compound	symmetry	case	functional	remark	top optical phonon [cm-1]	lab value
Cs$_2$AgSbCl$_6$ double perovskite	-	-	PBEsol	without LO-TO splitting	269	highest zone-centre phonon = 288 cm⁻¹ (powder, Raman)
cubic TaWMoRh	F-43m, No. 216	-	PBEsol	without LO-TO splitting	221	-
tetragonal NbWSi$_4$	P4/mmm, No. 123	-	r²SCAN	without LO-TO splitting	410	-
tetragonal IrCuAl$_2$	P4/mmm, No. 123	-	r²SCAN	without LO-TO splitting	402	-
hexagonal ordered TaAs$_{0.5}$P$_{0.5}$	P-6m2, No. 187	-	r²SCAN	without LO-TO splitting	370	-
PtCu3	Pm-3m	+1.2% uniaxial strain along [001]	r²SCAN	without LO-TO splitting	233	-
L12 Ni$_3$Ge	-	-	PET-OMAD-S (machine-learned potential)	without LO-TO splitting	293	-
orthorhombic In$_3$PAsSb	Imm2, No. 44	-	PBEsol	without LO-TO splitting	284	-
RuNiSi2	P4/mmm	-	PBEsol	without LO-TO splitting	448	-
BaCa2Sb2	P-3m1	-	PET-MAD-S 1.6 (machine-learned potential)	without LO-TO splitting	185	-
trigonal YOF	-	at 2.5 GPa	SevenNet-0 (machine-learned potential)	without LO-TO splitting	459	-
cubic Ag$_2$AuGe	F-43m, No. 216	-	PBEsol	without LO-TO splitting	140	-
ringwoodite (Mg$_2$SiO$_4$)	-	+2.4% uniaxial strain along [001]	PBEsol	without LO-TO splitting	801	unstrained Mg2SiO4 (Fd-3m): highest zone-centre phonon = 834 cm⁻¹ (Raman)
CdZnSSe	P3m1	-	PET-OMAD-S (machine-learned potential)	without LO-TO splitting	275	-
ScGaAlN3	P3m1	-	PET-OMAD-S (machine-learned potential)	without LO-TO splitting	703	-
trigonal GaBPSb	P3m1, No. 156	+2% biaxial strain in the (0001) plane	PBEsol	without LO-TO splitting	656	-
AlAs	-	+1.6% uniaxial strain along [001]	GFN1-xTB (tight binding)	without LO-TO splitting	336	unstrained AlAs (zinc blende, F-43m): highest zone-centre phonon = 363 cm⁻¹ (Raman)
cubic TiLi$_2$Al	Fm-3m, No. 225	-	PBEsol	without LO-TO splitting	473	-
Ca3Sb2	P-3m1	-	PBEsol	without LO-TO splitting	188	-
tetragonal HfNbC$_2$	P4/mmm, No. 123	-	PET-MAD-S 1.6 (machine-learned potential)	without LO-TO splitting	615	-
cubic WRu$_2$Al	Fm-3m, No. 225	-	r²SCAN	without LO-TO splitting	315	-
antiperovskite Sc$_3$InB	-	-	PET-OMat-S (machine-learned potential)	without LO-TO splitting	415	-
cubic Mo$_3$Al	Pm-3m, No. 221	-	vdW-DF2	without LO-TO splitting	305	-
BeZnS2	P3m1	+1% uniaxial strain along [0001]	PBEsol	without LO-TO splitting	556	-
cubic Cd$_2$ZnGe	F-43m, No. 216	-	PET-OMat-S (machine-learned potential)	without LO-TO splitting	99	-
chalcopyrite AgInS$_2$	-	-	PBEsol	without LO-TO splitting	312	-
NiAs-type LaI	-	-	PBEsol	without LO-TO splitting	144	-
half-Heusler TaFeSb	-	-	PBEsol	without LO-TO splitting	278	-
rhombohedral ordered Sc$_{0.5}$Al$_{0.5}$N	R-3m, No. 166	-	PBEsol	without LO-TO splitting	740	-
rock-salt TiC	Fm-3m, No. 225	at 6 GPa	GFN1-xTB (tight binding)	without LO-TO splitting	403	-
cubic TaNiSi	F-43m, No. 216	-	PBEsol	without LO-TO splitting	310	-
chalcopyrite CdSiAs$_2$	I-42d, No. 122	-	PET-OMAD-S (machine-learned potential)	without LO-TO splitting	378	-